* Zr₄AgC₂ in P6₃/mmc: r²SCAN mean atomic volume 17.4 Å3/atom
* Ba₆Si₂O in P2₁/c: r²SCAN total magnetic moment per atom 0.00 μB/atom
* monoclinic barium disilicate: r²SCAN mean atomic volume 15.3 Å3/atom [measured: volume = 15.19 Å³/atom (diffraction)]
* LiCa₃ErO₅ in C2: r2SCANh mean atomic volume 13.0 Å3/atom
* ScMgPt₂ in Fm3̄m, (111)-oriented surface: r²SCAN specific surface energy 1.51 J/m^2
* Ca₃LaN₃ in P6₃/mmc, ion: Ca, by: vacancy, directions: 1: r2SCAN (on a learned potential's structures, which DFT didn't relax again where its forces were small, with any size correction from that potential's own relaxations) V_Ca hopping barrier E_mig for the easiest percolating pathway 1.00 eV
* Pb17PtZr6Ti12O54 in Pm: r²SCAN mass per unit volume 7.71 g/cm³, E_coh 5.84 eV atom⁻¹
* Hf₃AsN₃ in C2/m: HSE06 computed direct band gap 1.50 eV
* Ti₃Cu₂C₂ in R3̄m: r²SCAN elastic shear modulus 95 GPa, tensile modulus 239 GPa
* Ba₃LaPd₄ in P2₁/m: r²SCAN mean atomic volume 29.4 Å3/atom
* BaSrAg4Si2S8 in P222: r²SCAN r2SCAN high-frequency relative permittivity 5.79
* CdIn₁₀GeTe₁₃Se₅ in P1, Ag interstitial defect: r2SCAN+rVV10 (remark: may include the filling of a band) binding energy of a single interstitial Ag atom 0.01 eV
* BaPt2Sn in P63/mmc, (11-24) surface: r²SCAN workfunction 3.46 eV
* Mg3Pt5B in P-62m, (11-20) surface: r²SCAN specific surface energy 1.53 J/m^2
* Ba₂Sr₄AlSiO₉F in I4̄: r2SCAN+U, at the ground state's structure estimated EC − E_5d(Ce³⁺) 1.66 eV
* W₂Se₃S in Cm: r²SCAN computed band gap Eg 1.32 eV
* GdHf₃Ti₈O₂₃F in P1: HSE06 computed direct band gap 4.93 eV
* TlAsO₃ in R3̄, gap: HSE06: the Bethe-Salpeter equation (on r2SCAN's bands) S1 exciton binding energy (BSE) 0.228 eV, energy of the first bright exciton relative to the lowest singlet exciton 0.000 meV, energy spacing from the lowest singlet exciton (S1) to the first nondark one 0.000 meV, total oscillator strength of the first bright excitonic transition 0.41 per nm³, f_osc (first bright exciton, optimal polarization) 1.2 per nm³, ΔEST 27.9 meV
* PdPtCdBi in Cmcm: r²SCAN elastic shear modulus 30 GPa, tensile modulus 83 GPa
* KThPt4 in F-43m, (100) surface: r²SCAN specific surface energy 0.85 J/m^2
* Cu2Ni2VW3O16 in P2: r²SCAN mass per unit volume 7.40 g/cm³, E_hull (compound itself excluded from the hull) 37 meV/atom, E_coh 5.64 eV atom⁻¹, N(EF) 0.25 per eV per atom
* CuSc₇O₁₂ in R3̄: r²SCAN (remark: the magnetic order is undecided) total magnetic moment per atom 0.10 μB/atom
* Re₄MnIr₅ in Pmma: r²SCAN vF (rms) 4.32 10⁵ m/s, ħω_p,a 3.87 eV, Drude plasma frequency for E ∥ b 5.24 eV, ωp,c 1.68 eV
* Ta₇MoN₈ in P6̄: r²SCAN formation energy -1.20 eV atom⁻¹